DFT results

formula & space group & system & functional & remark & highest optical phonon frequency at Γ [1/cm] & expt. \\
\hline
HfNbCN & P4/mmm, No. 123 & - & MACE-MPA-0 (machine-learned potential) & without LO-TO splitting & 494 & - \\
SnSi7 & P-43m & -0.5% biaxial strain in the (001) plane & PET-OMAD-S (machine-learned potential) & without LO-TO splitting & 480 & - \\
InGaAlAs3 (indium gallium aluminum arsenide) & P3m1, No. 156 & - & DFT (PBEsol) & without LO-TO splitting & 358 & - \\
calcite-type aluminium orthoborate & R-3c, No. 167 & - & r2SCAN meta-GGA & without LO-TO splitting & 1266 & - \\
ordered In0.5Al0.5As0.5Sb0.5 & R3m, No. 160 & - & DFT (PBE) & without LO-TO splitting & 332 & - \\
ordered AlAs0.5Sb0.5 & R3m, No. 160 & - & r2SCAN meta-GGA & without LO-TO splitting & 363 & - \\
Li8TiGeO8 & Amm2 & - & SevenNet-0 (machine-learned potential) & without LO-TO splitting & 740 & - \\
wurtzite gallium monoarsenide & - & +1.5% biaxial strain in the (0001) plane & PET-OMAD-S (machine-learned potential) & without LO-TO splitting & 247 & GaAs (P63mc): highest zone-centre phonon = 267 cm⁻¹ (nanostructure, Raman scattering at room temperature) \\
ordered Cs1.5Rb0.5PtCl6 & P-4m2, No. 115 & +4.5% shear strain between [001] and [100] & DFT (PBE) & without LO-TO splitting & 318 & - \\
intermetallic Ru7Ni3 & Amm2, No. 38 & - & PET-OMat-S (machine-learned potential) & without LO-TO splitting & 257 & - \\
Al3GaO6 & R3 & - & DFT (PBEsol) & without LO-TO splitting & 718 & - \\
intermetallic IrAl2 & P4/mmm, No. 123 & +0.5% uniaxial strain along [110] & RPBE & without LO-TO splitting & 360 & - \\
ordered Ge1.5Si1.5N4 & P-6, No. 174 & +1% uniaxial strain along [0001] & DFT (PBEsol) & without LO-TO splitting & 972 & - \\
matlockite-type barium hydride bromide & - & on the lattice of BaFBr & DFT (PBE) & without LO-TO splitting & 821 & - \\
intermetallic AlCu & P4/mmm, No. 123 & -2.25% uniaxial strain along [110], other dimensions held & PET-OMat-S (machine-learned potential) & without LO-TO splitting & 274 & - \\
InAlS3 (indium aluminum sulfide) & Cm, No. 8 & -3% uniaxial strain along [010], other dimensions held & PBE+D3(BJ) & without LO-TO splitting & 414 & - \\